Computed values

[DFT-PBEsol] tetragonal AgTe2Tl (space group No. 119): lattice constant a = 3.408 Å, unit cell dimension c = 19.173 Å [experiment: a = 3.92, c = 15.22 Å (298 K)]
[r2SCAN0] sulvanite Cu3S4V (space group No. 215), structure from r2SCAN relaxation: theoretical E_gap = 2.89 eV [experiment: optical gap 1.3 eV (at an unstated temperature, by infrared absorption)]
[DFT-PBE] LiCa3OsO6 (space group R-3c): spin magnetic moment of Os = 1.23 μ_B [experiment: ordered moment 2.2 μB (for Os, neutron powder diffraction)]
[rev-vdW-DF2] NiAs-type AsMn: net spin moment = 1.36 μ_B/atom [experiment: saturation moment per atom 1.7 μB (hexagonal NiAs-type, single crystal, 0 K, magnetization)]
[HSE06+D3] orthorhombic GdO3Sc: lattice constant a = 5.699 Å, cell parameter along the b axis = 7.856 Å, unit cell dimension c = 5.429 Å [experiment: a = 5.745, b = 7.929, c = 5.481 Å (diffraction, on the paper's own axes)]
[BEEF-vdW] zinc-blende CdS: orientation-averaged shear modulus G = 16.2 GPa, polycrystalline Young's modulus E = 43.9 GPa, effective isotropic Poisson ratio = 0.354, elastic stiffness c11 = 62.2 GPa, elastic stiffness c12 = 43.9 GPa, elastic stiffness c13 = 43.9 GPa [experiment: CdS (P63mc): Young's modulus 45 GPa, Poisson's ratio 0.364 (isotropic average of measured elastic constants); CdS (hexagonal, P63mc): shear modulus 15 GPa (polycrystal, 293 K)]
[PBE+U] EuMnO3 (space group Pnma): lattice constant a = 5.596 Å, cell parameter along the b axis = 7.759 Å, unit cell dimension c = 5.464 Å [experiment: a = 5.866, b = 7.448, c = 5.34 Å (diffraction, on the paper's own axes)]
[DFT-PBE] Tl2BiP2S7 (space group C2/c): lattice constant a = 23.720 Å, cell parameter along the b axis = 6.812 Å, unit cell dimension c = 19.372 Å, interaxial angle β = 119.76 °
[HSE06+D3] cubic CaF2 (remark: of the electrons alone, at long wavelengths): refraction index = 1.46, optical anisotropy Δn = 0.000 [experiment: refractive index 1.434 (average index); CaF2 (Fm-3m): size of the birefringence 0.0025 (evaporated film, from columnar microstructure, optic axis normal to film)]
[mTASK] cubic K2Te (space group No. 225), r2SCAN+rVV10 optimized structure: theoretical E_gap = 5.82 eV
[DFT-r2SCAN] trigonal I3Sb: formation enthalpy = -0.39 eV atom⁻¹ [experiment: formation enthalpy -100.4 kJ/mol (298 K)]
[DFT-PBE] cubic HoPt3 (space group No. 221): atomic volume = 17.3 Å3/atom [experiment: volume 16.78 Å³/atom (diffraction)]
[LAK] enargite-type Cu3PS4: lattice constant a = 7.367 Å, cell parameter along the b axis = 6.401 Å, unit cell dimension c = 6.131 Å [experiment: a = 7.282, b = 6.339, c = 6.075 Å (diffraction, on the paper's own axes)]
[DFT-r2SCAN] AsIn: orientation-averaged shear modulus G = 28.6 GPa, polycrystalline Young's modulus E = 73.6 GPa, effective isotropic Poisson ratio = 0.286, elastic stiffness c11 = 82.2 GPa, elastic stiffness c33 = 82.2 GPa, elastic stiffness c44 = 38.2 GPa [experiment: shear modulus 29.5 GPa (isotropic average of measured elastic constants), Young's modulus 74 GPa, Poisson's ratio 0.28 (polycrystal), C11 83.29 GPa (zinc blende, 300 K), C44 39.59 GPa (zincblende, 298 K, n-type, ultrasound)]
[vdW-DF2] scheelite O4SrW (remark: without LO-TO splitting): highest-frequency Γ mode without LO–TO splitting = 871 1/cm [experiment: highest zone-centre phonon 921 cm⁻¹ (room-temperature Raman scattering)]
[revTPSS] CaF2-type CoSi2: formation enthalpy = -0.55 eV atom⁻¹ [experiment: formation enthalpy -102.9 kJ/mol]